Simulation summary

silicon diphosphate (space group C2/c, No. 15); HSE06 hybrid DFT; calculated band gap Eg 8.04 eV
SrAlO2F (space group P1, No. 1); r2SCAN meta-GGA; calculated band gap Eg 4.39 eV
Cr2ReO6 (space group P42/mnm, No. 136); r2SCANh; calculated band gap Eg 1.07 eV
MgAu2S2 (space group P-1, No. 2); r2SCAN+rVV10; calculated band gap Eg 1.79 eV
Ti4FeC3 (space group Pmma, No. 51), non-spin-polarized; r2SCAN meta-GGA; calculated band gap Eg 0.00 eV
manganese thiocyanate (space group C2/m, No. 12); HSE06 hybrid DFT; calculated band gap Eg 3.70 eV; vs experiment: band gap 4.2 eV (powder, diffuse reflectance)
AgAlO2 (space group Pna21); HSE06 hybrid DFT; calculated band gap Eg 2.39 eV; vs experiment: band gap 2.95 eV (orthorhombic β)
Ca3Zn2O5 (space group Pmn21); r2SCAN meta-GGA; calculated band gap Eg 1.59 eV
Y2MgO4 (space group Fd-3m, No. 227); HSE06 hybrid DFT; calculated band gap Eg 5.43 eV
Mg2SiB48C2 (space group C222); r2SCAN meta-GGA; calculated band gap Eg 1.76 eV
GaCrGeS5 (space group P-1, No. 2); r2SCAN+rVV10; calculated band gap Eg 0.97 eV
tripotassium phosphide (space group P63/mmc, No. 194); HSE06 with spin-orbit coupling; calculated band gap Eg 0.88 eV
LiLa4MoRe2O12 (space group P-1); HSE06 hybrid DFT; calculated band gap Eg 2.18 eV
InSn2As (space group R3m, No. 160); r2SCAN+rVV10; calculated band gap Eg 0.00 eV
MoGa2Si (space group I-4, No. 82); r2SCAN meta-GGA; calculated band gap Eg 0.00 eV
MnSc2S4 (space group Imma, No. 74); r2SCAN meta-GGA; calculated band gap Eg 1.05 eV